First-principles data

Task: estimate the PBE result for the (100) face of TiNbO<sub>4</sub> (space group I-4m2) (3.9 Å film).
Answer: density of states N(E) averaged over approximately E<sub>F</sub> ± 0.2 eV 0.442 states/eV per atom and highest spin moment of any atom 0.000 μ_B

Q: What does PBE give for the (11-20) face of FeCo (space group P-6m2) (6.1 Å film) (remark: doubtful)?
A: The electron work function is 4.3 eV.

Experimentally, MgO (Fm-3m) has a volume of 9.34 Å³/atom (diffraction).
Q: What does r2SCAN+D4 give for wurtzite MgO (space group P6<sub>3</sub>mc)?
A: The volume per atom is 12 Å^3/atom.

Q: What does PBE0@PBE give for the (11-20) face of ordered Cd<sub>0.5</sub>Zn<sub>0.5</sub>Te (space group P3m1) (4.4 Å film)?
A: The calculated band gap E<sub>g</sub> is 3.9 eV.